Zr3TeSe3S2 (space group R3, no. 146) was studied in PET-OMAD-S (machine-learned potential) (remark: without LO-TO splitting), where its highest zone-center phonon equals 300 cm⁻¹.
Within PET-OMat-S (machine-learned potential), a sheet of NbWS4 (remark: without LO-TO splitting) is found to have a highest zone-center phonon of 412 cm⁻¹.
copper hydride (CuH) (space group P63mc, no. 186) was studied in MACE-MPA-0 (machine-learned potential) (remark: without LO-TO splitting), where its highest zone-center phonon equals 1119 cm⁻¹.
zincblende GaN (space group F-43m, no. 216) (uniaxial [001] strain of +0.8%) was studied in Tersoff (force field) (remark: without LO-TO splitting), where its highest zone-center phonon equals 785 cm⁻¹. Experimentally, unstrained GaN (F-43m) has a highest zone-centre phonon of 552 cm⁻¹.
tin silicide (SnSi3) (space group P3m1, no. 156) (in the GeSi3 lattice) was studied in PET-OMAD-S (machine-learned potential) (remark: without LO-TO splitting), where its highest zone-center phonon equals 521 cm⁻¹.
Within GFN1-xTB (tight binding), dhcp Pd (space group P63/mmc) (remark: without LO-TO splitting) is found to have a highest zone-center phonon of 188 cm⁻¹.
Within non-SCC DFTB (tight binding), SiC (space group P63/mmc, no. 194) (+2% uniaxial deformation along [11-20], cell otherwise fixed) (remark: without LO-TO splitting) is found to have a highest zone-center phonon of 1070 cm⁻¹. Experimentally, unstrained SiC (3-layer polytype, F-43m) has a highest zone-centre phonon of 795 cm⁻¹ (Raman).
RbNaSe (space group F-43m) was studied in r2SCAN meta-GGA (remark: without LO-TO splitting), where its highest zone-center phonon equals 124 cm⁻¹.
rhombohedral GeTe (external pressure of 3 GPa) was studied in SevenNet-l3i5 (machine-learned potential) (remark: without LO-TO splitting), where its highest zone-center phonon equals 87 cm⁻¹. Measurements on GeTe (R3m) at ambient pressure find a highest zone-centre phonon of 123 cm⁻¹ (Raman).
Within DFT (PBEsol), magnesium oxide (MgO) (+2% equibiaxial strain in (001)) (remark: without LO-TO splitting) is found to have a highest zone-center phonon of 437 cm⁻¹. In the lab, unstrained MgO (rocksalt, Fm-3m) shows a highest zone-centre phonon of 401 cm⁻¹ (powder, IR absorption).
magnesium indium hydride (MgIn2H8) (space group P-3m1, no. 164) was studied in rev-vdW-DF2 (remark: without LO-TO splitting), where its highest zone-center phonon equals 1872 cm⁻¹.
indium gallium antimonide (In2GaSb3) (space group Cm, no. 8) was studied in DFT (PBE) (remark: without LO-TO splitting), where its highest zone-center phonon equals 194 cm⁻¹.
B2 RuAl (space group Pm-3m, no. 221) (+1.5% equibiaxial strain in (111)) was studied in DFT (PBEsol) (remark: without LO-TO splitting), where its highest zone-center phonon equals 333 cm⁻¹.
wurtzite CdSe (space group P63mc, no. 186) (uniaxial [0001] strain of -1%) was studied in DFT (PBEsol) (remark: without LO-TO splitting), where its highest zone-center phonon equals 188 cm⁻¹.
Within MACE-MPA-0 (machine-learned potential), CoCu3 (space group R-3m) (remark: without LO-TO splitting) is found to have a highest zone-center phonon of 238 cm⁻¹.
Within DFT (PBEsol), HfZr5N6 (space group C2/m) (remark: without LO-TO splitting) is found to have a highest zone-center phonon of 521 cm⁻¹.